DFT-HSE06 predicts that MgCd$_5$S$_2$Se$_4$ (R3) has a calculated width of the largest electronic gap close to E$_F$ of 2.020 eV and a calculated occupied-unoccupied gap of 2.020 eV.
HSE12 predicts that a substitutional Mo impurity at the vanadium site in NaZr$_2$VF$_{11}$ (C2/m) (1 in 4) has a calculated width of the largest electronic gap close to E$_F$ of 1.637 eV, a calculated occupied-unoccupied gap of 1.637 eV, a net μ$_{spin}$ per cell of 11 μB and a maximum local spin moment of 2.472 μB.
DFT-HSE06 gives CaCr$_2$HfO$_6$ (R3) a calculated width of the largest electronic gap close to E$_F$ of 4.488 eV, a calculated occupied-unoccupied gap of 4.488 eV and a maximum local spin moment of 2.579 μB.
DFT (LDA) predicts that KBiTe$_2$ (10-10) (R-3m) (7.8 Å film) (remark: doubtful: it includes the strain energy of another functional's geometry) has a surface energy σ of 0.47 J m-2.
rev-vdW-DF2 gives a neutral N interstitial in Ba$_2$S (P4/nmm) (24-atom cell) a DOS within ~0.4 eV of E$_F$ of 0.756 states/eV per atom.
r²SCAN+rVV10 gives a substitutional In impurity at the Al site in AgCuAl$_2$S$_4$ (I-42m) (1 in 8) an energy of substitution of 1.30 eV.
r²SCAN+D3(BJ) predicts that In$_8$Te$_3$Se$_4$S (P3m1) has a calculated width of the largest electronic gap close to E$_F$ of 0.541 eV and a calculated occupied-unoccupied gap of 0.541 eV.
HSE06+D3(BJ) gives BiSbAs2Se2 (C2/m) (remark: doubtful: it includes the strain energy of another functional's geometry) a mixing energy relative to BiAsSe and SbAsSe in the C2/m structure of 4.348 meV atom⁻¹.
rSCAN predicts that A15 Ti3Ir (Pm-3n) has a calculated bandgap of 0.00 eV. When it is measured, the band gap is 0 eV (a metal, no gap).
DFT-PBEsol gives CrMn$_2$C (Cmcm) a ΔH$_f$ of -0.18 eV/atom.
DFT-HSE06 gives the (001) surface of InSb (P42/mnm) (11.6 Å film) a calculated E$_g$ (direct) of 0.769 eV. In the lab, bulk InSb (zincblende, F-43m) shows a band gap of 0.17 eV (300 K).
r²SCAN+rVV10 predicts that Ti$_4$MnAu$_3$ (P4/mmm) has a DOS within ~0.4 eV of E$_F$ of 0.703 states/eV per atom, a spin polarization near E$_F$ of 9.20 % and a maximum local spin moment of 0.811 μB.
r²SCAN+D3(BJ)-ATM predicts that Nb$_{11}$Mo (010) (Cmmm) (13.8 Å film) has a surface energy σ of 2.52 J m-2.
DFT-HSE06 gives the (11-20) surface of PbTe (P63/mmc) (9.0 Å film) an electron affinity (EA) of 3.70 eV. When PbTe (Fm-3m) is measured, the electron affinity is 4.6 eV (photoemission).
optPBE-vdW gives a neutral B interstitial in MgYSc$_2$Cu$_4$ (R-3m) (32-atom cell, from the pure elements) (remark: doubtful: it includes the strain energy of another functional's geometry) a ΔE$_f$ of 0.94 eV.
r²SCAN+rVV10 predicts that Ti$_3$Cu$_4$Ge$_2$ (10-10) (P-62m) (21.2 Å film) (remark: doubtful: it includes the strain energy of another functional's geometry) has a surface energy σ of 2.29 J m-2.
DFT-r2SCAN predicts that Co$_4$Pt$_4$Ni (110) (I4/mmm) (11.2 Å film) has a DOS within ~0.2 eV of E$_F$ of 0.850 states/eV per atom, a spin polarization near E$_F$ of -65.62 % and a maximum local spin moment of 2.167 μB.
r²SCAN+D3(BJ)-ATM gives a 2D sheet of USeO$_5$ (P2$_1$/m) (1 layer) a calculated E$_g$ (direct) of 2.591 eV.
DFT-r2SCAN gives a substitutional Cd impurity at the Mg site in Mg$_2$TaPd$_9$ (P4/mmm) (1 in 8) an energy of substitution of 0.70 eV.
DFT-HSE06 gives a substitutional Cd impurity at the Ag site (site 1 of 2) in TiAg$_3$Zn$_{12}$ (P4/mmm) (1 in 6) a DOS within ~0.4 eV of E$_F$ of 0.250 states/eV per atom.
MACE-MPA-0+D3(BJ) (machine-learned potential) gives RbTlS (11-20) (P3m1) (10.7 Å film) a surface energy σ of 0.36 J m-2.
HSE12s predicts that Pb$_5$S$_2$I$_6$ (C2/m) has a calculated bandgap of 2.41 eV. Experiment gives Pb5S2I6 (C2/m) an optical gap of 2.0 eV (single crystal, 298 K, approximate value, reflectance).
DFT-r2SCAN gives CaZnAs (010) (C2/m) (10.5 Å film) an electron affinity (EA) of 2.87 eV.
HISS+SOC gives YSc$_2$H$_3$I$_6$ (Cm) a directional harmonic mean hole mass ⟨1/m$_h$*⟩⁻¹ of 1.565 m₀.
DFT (LDA) gives 2H-NbS$_2$ a DOS within ~0.4 eV of E$_F$ of 0.713 states/eV per atom.
DFT-r2SCAN predicts that the (0001) surface of La8Ir3 (R-3) (8.1 Å film) has a calculated bandgap of 0.00 eV.
PET-OMat-S+D3(BJ) (machine-learned potential) gives Pd substituting for Au in LiAuP2 (Cc) (1 in 10) an energy of substitution of -0.08 eV.
DFT-r2SCAN predicts that LaY$_5$Sb$_6$ (010) (C2/m) (13.1 Å film) has an E$_{vac}$ − E$_F$ of 4.00 eV.
optB88-vdW gives a substitutional Ge impurity at the Al site (4-fold site) in La$_2$Ag$_4$ZnAl$_3$ (C222) (1 in 9) (remark: doubtful: it includes the strain energy of another functional's geometry) an energy of substitution of -0.06 eV.
DFT-r2SCAN gives NbWMo$_2$ (100) (Immm) (7.9 Å film) a mean nearest-neighbor separation of 2.603 Å, a slab thickness between the outermost nuclei of 6.480 Å and a minimum nearest-neighbour distance of 2.458 Å.
DFT-HSE06 predicts that Al$_2$GeS (110) (I-42d) (3.9 Å film) has a calculated E$_g$ (direct) of 2.160 eV.
DFT-HSE06 gives a substitutional Ge impurity at the Al site (site 2 of 2) in In$_4$Al$_2$NP$_5$ (Pm) (1 in 4) an energy of substitution of 1.90 eV.